{"compound": "Ru2In2Ga", "space_group": "P4/mbm, tetragonal", "method": "r2SCAN", "modulus of rigidity [GPa]": 62.4, "E [GPa]": 165, "Poisson ratio (ν)": 0.32, "volumetric mass density [g/cm^3]": 9.60, "bulk modulus B [GPa]": 151, "Ranganathan–Ostoja-Starzewski anisotropy index": 0.26}
{"compound": "Fe2SiO4", "space_group": "R-3", "method": "r2SCAN+U", "modulus of rigidity [GPa]": 65.8, "E [GPa]": 178, "Poisson ratio (ν)": 0.35, "volumetric mass density [g/cm^3]": 4.82, "bulk modulus B [GPa]": 200, "Ranganathan–Ostoja-Starzewski anisotropy index": 0.05, "experiment": "Fe2SiO4 (Pnma): Young's modulus = 141 GPa (296 K, from the bulk modulus and Poisson's ratio measured by Chung), Poisson's ratio = 0.332 (295 K, Voigt-Reuss-Hill average of measured elastic constants); Fe2SiO4 (ahrensite, Fd-3m): bulk modulus = 200 GPa (adiabatic, ultrasonic interferometry); Fe2SiO4 (fayalite (olivine), Pnma): shear modulus = 51.2 GPa (aggregate average from single-crystal data, Brillouin spectroscopy); Fe2SiO4 (fayalite, orthorhombic, Pnma): density = 4.3 g/cm³"}
{"compound": "Ag2MnSbSe4", "space_group": "Pmn2_1, orthorhombic", "method": "r2SCAN+rVV10", "modulus of rigidity [GPa]": 6.2, "E [GPa]": 17.8, "Poisson ratio (ν)": 0.43, "volumetric mass density [g/cm^3]": 5.45, "bulk modulus B [GPa]": 42.7, "Ranganathan–Ostoja-Starzewski anisotropy index": 1.1}
{"compound": "Ba2FeIrO6", "space_group": "P-3m1", "method": "r2SCAN+U", "modulus of rigidity [GPa]": 70.5, "E [GPa]": 182, "Poisson ratio (ν)": 0.29, "volumetric mass density [g/cm^3]": 7.64, "bulk modulus B [GPa]": 143, "Ranganathan–Ostoja-Starzewski anisotropy index": 0.12}
{"compound": "C5H3CdN5O2", "space_group": "P2_1/c, monoclinic", "method": "r2SCAN+rVV10", "modulus of rigidity [GPa]": 4.8, "E [GPa]": 13.3, "Poisson ratio (ν)": 0.37, "volumetric mass density [g/cm^3]": 2.50, "bulk modulus B [GPa]": 14.6, "Ranganathan–Ostoja-Starzewski anisotropy index": 3.6}
{"compound": "MgHg2CdSe4", "space_group": "I-42m, tetragonal", "method": "r2SCAN+rVV10", "modulus of rigidity [GPa]": 13.9, "E [GPa]": 38.3, "Poisson ratio (ν)": 0.38, "volumetric mass density [g/cm^3]": 6.32, "bulk modulus B [GPa]": 52.5, "Ranganathan–Ostoja-Starzewski anisotropy index": 1.4}
{"compound": "CeAcSbO2", "space_group": "I4mm, tetragonal", "method": "r2SCAN", "modulus of rigidity [GPa]": 29.9, "E [GPa]": 76.4, "Poisson ratio (ν)": 0.28, "volumetric mass density [g/cm^3]": 7.58, "bulk modulus B [GPa]": 55.2, "Ranganathan–Ostoja-Starzewski anisotropy index": 0.57}
{"compound": "Sc4Ru3Ag", "space_group": "R-3m", "method": "r2SCAN", "modulus of rigidity [GPa]": 57.6, "E [GPa]": 151, "Poisson ratio (ν)": 0.31, "volumetric mass density [g/cm^3]": 7.22, "bulk modulus B [GPa]": 135, "Ranganathan–Ostoja-Starzewski anisotropy index": 0.14}
{"compound": "Mg2Co", "space_group": "Fddd, orthorhombic", "method": "r2SCAN", "modulus of rigidity [GPa]": 34.9, "E [GPa]": 89.4, "Poisson ratio (ν)": 0.28, "volumetric mass density [g/cm^3]": 3.49, "bulk modulus B [GPa]": 67.5, "Ranganathan–Ostoja-Starzewski anisotropy index": 0.54}
{"compound": "GdRu2SiC", "space_group": "Cmcm, orthorhombic", "method": "r2SCAN", "modulus of rigidity [GPa]": 84.0, "E [GPa]": 220, "Poisson ratio (ν)": 0.31, "volumetric mass density [g/cm^3]": 8.78, "bulk modulus B [GPa]": 191, "Ranganathan–Ostoja-Starzewski anisotropy index": 0.30}
{"compound": "Ba4PtO6", "space_group": "R-3c, rhombohedral", "method": "r2SCAN", "modulus of rigidity [GPa]": 39.1, "E [GPa]": 102, "Poisson ratio (ν)": 0.30, "volumetric mass density [g/cm^3]": 7.25, "bulk modulus B [GPa]": 85.7, "Ranganathan–Ostoja-Starzewski anisotropy index": 0.16}
{"compound": "ScMoSi", "space_group": "Pnma", "method": "r2SCAN", "modulus of rigidity [GPa]": 92.5, "E [GPa]": 230, "Poisson ratio (ν)": 0.24, "volumetric mass density [g/cm^3]": 5.54, "bulk modulus B [GPa]": 150, "Ranganathan–Ostoja-Starzewski anisotropy index": 0.34}
{"compound": "NaEu(C2O4)(SO3)·3H2O", "space_group": "P-1, triclinic", "method": "r2SCAN+rVV10", "modulus of rigidity [GPa]": 16.0, "E [GPa]": 42.1, "Poisson ratio (ν)": 0.31, "volumetric mass density [g/cm^3]": 2.98, "bulk modulus B [GPa]": 36.8, "Ranganathan–Ostoja-Starzewski anisotropy index": 3.0}
{"compound": "CuAuSb", "space_group": "P4/nmm", "method": "r2SCAN", "modulus of rigidity [GPa]": 23.6, "E [GPa]": 65.7, "Poisson ratio (ν)": 0.39, "volumetric mass density [g/cm^3]": 11.3, "bulk modulus B [GPa]": 102, "Ranganathan–Ostoja-Starzewski anisotropy index": 0.16}
{"compound": "Ba2Cu(PO4)2", "space_group": "C2/m, monoclinic", "method": "r2SCAN", "modulus of rigidity [GPa]": 27.0, "E [GPa]": 71.5, "Poisson ratio (ν)": 0.32, "volumetric mass density [g/cm^3]": 4.21, "bulk modulus B [GPa]": 65.7, "Ranganathan–Ostoja-Starzewski anisotropy index": 1.6}
{"compound": "Cr2CAs", "space_group": "R-3m, rhombohedral", "method": "r2SCAN", "modulus of rigidity [GPa]": 90.5, "E [GPa]": 230, "Poisson ratio (ν)": 0.27, "volumetric mass density [g/cm^3]": 6.57, "bulk modulus B [GPa]": 167, "Ranganathan–Ostoja-Starzewski anisotropy index": 0.28}
{"compound": "Pt2GaSi2", "space_group": "P6_3/mmc, hexagonal", "method": "r2SCAN", "modulus of rigidity [GPa]": 51.9, "E [GPa]": 141, "Poisson ratio (ν)": 0.36, "volumetric mass density [g/cm^3]": 10.5, "bulk modulus B [GPa]": 165, "Ranganathan–Ostoja-Starzewski anisotropy index": 2.1}
{"compound": "CaBi2FeO6", "space_group": "R3", "method": "r2SCAN+U", "modulus of rigidity [GPa]": 41.2, "E [GPa]": 110, "Poisson ratio (ν)": 0.34, "volumetric mass density [g/cm^3]": 7.26, "bulk modulus B [GPa]": 108, "Ranganathan–Ostoja-Starzewski anisotropy index": 0.29}
{"compound": "K3Cu2O4", "space_group": "Cmcm, orthorhombic", "method": "r2SCAN", "modulus of rigidity [GPa]": 18.5, "E [GPa]": 48.8, "Poisson ratio (ν)": 0.32, "volumetric mass density [g/cm^3]": 3.46, "bulk modulus B [GPa]": 44.3, "Ranganathan–Ostoja-Starzewski anisotropy index": 3.7}
{"compound": "ScCuAg", "space_group": "P4/nmm, tetragonal", "method": "r2SCAN", "modulus of rigidity [GPa]": 39.4, "E [GPa]": 105, "Poisson ratio (ν)": 0.33, "volumetric mass density [g/cm^3]": 7.16, "bulk modulus B [GPa]": 104, "Ranganathan–Ostoja-Starzewski anisotropy index": 1.4}
{"compound": "Ca5Si3", "space_group": "I4/mcm, tetragonal", "method": "r2SCAN", "modulus of rigidity [GPa]": 31.5, "E [GPa]": 76.0, "Poisson ratio (ν)": 0.21, "volumetric mass density [g/cm^3]": 2.19, "bulk modulus B [GPa]": 42.6, "Ranganathan–Ostoja-Starzewski anisotropy index": 0.36, "experiment": "density = 2.22 g/cm³ (Cr5B3 type, single crystal, X-ray density)"}
{"compound": "Cs4Mg3F10", "space_group": "Cmce, orthorhombic", "method": "r2SCAN", "modulus of rigidity [GPa]": 18.5, "E [GPa]": 48.1, "Poisson ratio (ν)": 0.30, "volumetric mass density [g/cm^3]": 4.34, "bulk modulus B [GPa]": 39.5, "Ranganathan–Ostoja-Starzewski anisotropy index": 0.09}
{"compound": "BiPtS", "space_group": "P2_13, cubic", "method": "r2SCAN", "modulus of rigidity [GPa]": 36.0, "E [GPa]": 97.0, "Poisson ratio (ν)": 0.35, "volumetric mass density [g/cm^3]": 11.3, "bulk modulus B [GPa]": 105, "Ranganathan–Ostoja-Starzewski anisotropy index": 0.10}
{"compound": "FePd2Au3", "space_group": "P-1, triclinic", "method": "r2SCAN", "modulus of rigidity [GPa]": 39.2, "E [GPa]": 109, "Poisson ratio (ν)": 0.39, "volumetric mass density [g/cm^3]": 15, "bulk modulus B [GPa]": 163, "Ranganathan–Ostoja-Starzewski anisotropy index": 1.3}